Lattice constant a, by material and method

### Rb2NiO2 (I4/mmm)
| source | value | notes |
|---|---|---|
| DFT (PBE) | 4.247 Å | calculated |
| DFT (PBEsol) | 4.13 Å | calculated |
| HSE06 hybrid DFT | 4.19 Å | calculated |
| expt. | 4.166 Å | diffraction structure determination |

### NpPd3 (P63/mmc)
| source | value | notes |
|---|---|---|
| DFT (PBEsol) | 5.749 Å | calculated |
| expt. | 5.767 Å | - |
| expt. | 5.765 Å | polycrystal, 295 K, powder X-ray diffraction |

### L12 PuPd3
| source | value | notes |
|---|---|---|
| DFT (PBEsol) | 4.037 Å | calculated |
| expt. | 4.105 Å | cubic AuCu3 type |
| expt. | 4.111 Å | polycrystal, X-ray diffraction |
| expt. | 4.077 Å | diffraction |

### GdFe3(BO3)4 (R32)
| source | value | notes |
|---|---|---|
| r2SCAN meta-GGA | 9.565 Å | calculated |
| DFT (PBEsol) | 9.556 Å | calculated |
| PBE0 | 9.551 Å | calculated |
| expt. | 9.52 Å | trigonal huntite type, single crystal, 293 K, hexagonal setting, single-crystal X-ray diffraction |

### rock-salt NpTe
| source | value | notes |
|---|---|---|
| DFT (PBEsol) | 6.102 Å | calculated |
| expt. | 6.204 Å | NaCl type, 298 K |
| expt. | 6.198 Å | NaCl type |

### D8m V5Si3
| source | value | notes |
|---|---|---|
| HSE06 hybrid DFT | 9.302 Å | calculated |
| PBE0 | 9.291 Å | calculated |
| DFT-LDA | 9.236 Å | calculated |
| expt. | 9.428 Å | tetragonal, W5Si3 type, high-temperature phase |
| expt. | 9.41 Å | W5Si3 type |
| expt. | 9.429 Å | diffraction |

### YAgSb2 (P4/nmm)
| source | value | notes |
|---|---|---|
| DFT (PBEsol) | 4.272 Å | calculated |
| expt. | 4.276 Å | polycrystal, quoted from Sologub et al. |

### Tm8CoIn3 (P63mc)
| source | value | notes |
|---|---|---|
| DFT (PBE) | 10.23 Å | calculated |
| expt. | 10.186 Å | X-ray powder diffraction |

### GeP3 (R-3m)
| source | value | notes |
|---|---|---|
| DFT (PBEsol) | 7.052 Å | calculated |
| expt. | 6.989 Å | SnP3 type, high-pressure phase, hexagonal axes |
| expt. | 7.05 Å | diffraction |

### Rb2KFeF6 (Fm-3m)
| source | value | notes |
|---|---|---|
| DFT (PBE) | 9.034 Å | calculated |
| DFT (PBEsol) | 8.853 Å | calculated |
| PBE+U | 9.031 Å | calculated |
| expt. | 8.869 Å | elpasolite |
| expt. | 8.867 Å | cubic elpasolite |

### LiSrN (P42/mmc)
| source | value | notes |
|---|---|---|
| DFT (PBE) | 3.925 Å | calculated |
| r2SCAN meta-GGA | 3.923 Å | calculated |
| expt. | 3.924 Å | - |

### skutterudite LaRu4Sb12
| source | value | notes |
|---|---|---|
| r2SCAN meta-GGA | 9.337 Å | calculated |
| DFT-LDA | 9.206 Å | calculated |
| DFT (PBEsol) | 9.267 Å | calculated |
| expt. | 9.27 Å | filled skutterudite |
| expt. | 9.273 Å | - |
| expt. | 9.277 Å | single crystal |

### Mn2CoGa (F-43m)
| source | value | notes |
|---|---|---|
| r2SCAN meta-GGA | 5.893 Å | calculated |
| expt. | 5.865 Å | X-ray diffraction |
| expt. | 5.862 Å | polycrystal, powder XRD |
| expt. | 5.869 Å | 295 K, powder X-ray diffraction |
| expt. | 5.877 Å | polycrystal, powder XRD |

### Chevrel-phase Mo3Se4
| source | value | notes |
|---|---|---|
| r2SCAN meta-GGA | 9.726 Å | calculated |
| expt. | 9.54 Å | - |

### Th3P4-type Nd3Te4
| source | value | notes |
|---|---|---|
| r2SCAN meta-GGA | 9.558 Å | calculated |
| DFT (PBE) | 9.544 Å | calculated |
| SCAN | 9.524 Å | calculated |
| expt. | 9.43 Å | diffraction |

### YAG (Y3Al5O12)
| source | value | notes |
|---|---|---|
| r2SCAN meta-GGA | 12.01 Å | calculated |
| DFT-LDA | 11.88 Å | calculated |
| PBE0 | 11.99 Å | calculated |
| expt. | 12.01 Å | garnet, 298 K |
| expt. | 12.002 Å | garnet |
| expt. | 12.03 Å | garnet |
| expt. | 12 Å | cubic |